DFT results

Au3O6Y (space group C2/m) | DD-PBE0 | calculated electronic band gap: 2.25 eV
Ga5InSe3Te3 (space group Cm), 1.5 GPa | HSEsol | calculated electronic band gap: 1.45 eV
LuTaS4 (space group P2/m) | BEEF-vdW | calculated electronic band gap: 0.32 eV
barium magnesium tungstate (space group P4/mmm), ordering with P4/mmm symmetry, 67% of pairs unlike | PBEsol0 | calculated electronic band gap: 3.25 eV
InGaAs2 (space group P3m1) | PBEsol+D3 | calculated electronic band gap: 0.00 eV [observed: Ga0.5In0.5As (alloy, F-43m): band gap = 0.72 eV (polycrystal, 300 K, direct, n = 5e16 to 2.5e18 cm-3, photoconductivity)]
zinc hexafluorozirconate (space group R-3m), in the unit cell of CdZrF6 | PBE0 | calculated electronic band gap: 9.12 eV
Al2BaBi2O7 (space group R32), ε_[0001] = -2%, uniaxial | PBEsol+D3(BJ) | calculated electronic band gap: 3.35 eV
CdPb4S2Se3 (space group R3m) | LDA | calculated electronic band gap: 0.41 eV
O8ScTa2V (space group P2), -3% isotropic strain within the (001) plane | HSE06 | calculated electronic band gap: 2.77 eV
AgBi2HgSr2 (space group P3m1) | HSE06 | calculated electronic band gap: 0.00 eV
phosphorus (space group R-3m), +2.4% [0001] uniaxial strain, lateral dimensions fixed | HSE06+D3 | calculated electronic band gap: 3.80 eV [observed: unstrained P (black phosphorus (orthorhombic), Cmce): band gap = 0.33 eV (4.4 K, scanning tunneling spectroscopy)]
CdCu7 (space group Fm-3m) | vdW-DF-cx | calculated electronic band gap: 0.00 eV
NbPd8Ti (space group P4/m), 6 GPa | HSE06 | calculated electronic band gap: 0.00 eV
ZrSnPt2Se8 (space group C2/m) | PBE0 | calculated electronic band gap: 1.76 eV
niobium gallium carbide MAX phase (space group P6_3/mmc), +2.4% [11-20] uniaxial strain, lateral dimensions fixed | r²SCAN | calculated electronic band gap: 0.00 eV
C6H4S4 (space group P21/c), at 6 GPa | HISS | calculated electronic band gap: 2.01 eV